Simulation summary

Hf2Mo2C3 in C2/m was studied in r²SCAN, where its heat of formation equals -0.63 eV per atom.
CsNa3P4O12·4H2O in Imm2 was studied in r2SCAN+rVV10, where its heat of formation equals -1.93 eV per atom.
Within r2SCAN+rVV10, V3Ni in Pm-3n is found to have a heat of formation of -0.17 eV per atom.
Within r2SCAN+rVV10, Li4B2O5 in Pca2_1 is found to have a heat of formation of -2.39 eV per atom.
NaMgF3 in Pm-3m was studied in r2SCAN+rVV10, where its heat of formation equals -3.49 eV per atom. Measurements on NaMgF3 (Pnma) find a formation enthalpy of -1716 kJ/mol (298 K).
EuAuGa in Pnma was studied in r²SCAN, where its heat of formation equals -0.77 eV per atom.
Within r²SCAN, Ca2Zn3Pb6 in Cmcm is found to have a heat of formation of -0.20 eV per atom.
NaZr2Te4 in P2/m was studied in r²SCAN, where its heat of formation equals -1.12 eV per atom.
Cr3Rh3S8 in P-1 was studied in r²SCAN, where its heat of formation equals -0.78 eV per atom.
ThCr2Si2-type BaCo2As2 was studied in r²SCAN, where its heat of formation equals -0.63 eV per atom.
SrCeV2O8 in I-4m2 was studied in r2SCAN+U+rVV10, where its heat of formation equals -2.98 eV per atom.
Cr5S8 in C2/m was studied in r²SCAN, where its heat of formation equals -0.97 eV per atom.
Within r2SCAN+U, V3(PO4)4 in P21/c is found to have a heat of formation of -2.45 eV per atom.
Ba3NiO4 in Pnnm was studied in HSE, where its heat of formation equals -2.08 eV per atom.
Ru5ZnSi4 in P4/mmm was studied in r²SCAN, where its heat of formation equals -0.57 eV per atom.
Within optB86b-vdW, platinum sesquisulfide in R-3m is found to have a heat of formation of -0.37 eV per atom.
Within r²SCAN, ScTcGa in Imma is found to have a heat of formation of -0.54 eV per atom.
Within r2SCAN+U, Li2VF6 in P4_2/mnm is found to have a heat of formation of -3.15 eV per atom.
Mn2Se3 in C2/m was studied in r2SCAN+rVV10, where its heat of formation equals -0.78 eV per atom.
Ag3BiTe4 in C2/m was studied in r2SCAN+rVV10, where its heat of formation equals -0.09 eV per atom.
Within r²SCAN, Th2AlC2 in I4/mmm is found to have a heat of formation of -0.47 eV per atom.
ordered Ba0.5Sr0.5F2 in I4_1/amd was studied in r²SCAN, where its heat of formation equals -4.20 eV per atom.
Within rev-vdW-DF2, TlPbSe2 in R-3m is found to have a heat of formation of -0.39 eV per atom.
Ba2VO4 in P2_1/c was studied in r²SCAN, where its heat of formation equals -2.99 eV per atom.